Computed values

[r2SCAN] yttrium oxide bromide (YOBr) in P4/nmm (remark: without LO-TO splitting): highest-frequency Γ mode without LO–TO splitting = 542 cm-1
[r2SCAN] θ-copper dialuminide: mass density = 4.52 g/cc, energy relative to the most stable decomposition products = 52 meV/atom, energy of cohesion = 3.85 eV per atom, DOS(E_F) = 0.32 per eV per atom; vs lab value: density 4.36 g/cm³ (θ)
[r2SCAN] Mg5Ga3 in P63/mcm: net spin moment = 0.00 μB per atom
[r2SCAN+rVV10] TlAgSnTe2 in C2/m: net spin moment = 0.00 μB per atom
[r2SCAN+rVV10] NaGeAsTe3 in P3m1: mean atomic volume = 27.7 A^3/atom
[r2SCAN+rVV10] columbite magnesium metaniobate, gap: HSE06, wavelength: 589, thickness: 500: theoretical E_P at the smallest direct gap = 0.00 eV
[r2SCAN] tristrontium uranate (Sr3UO6) in P2_1/c: mean atomic volume = 16.2 A^3/atom; vs lab value: volume 16.09 Å³/atom (diffraction)
[r2SCAN] AcGaAlH in P3m1: theoretical energy band gap = 0.17 eV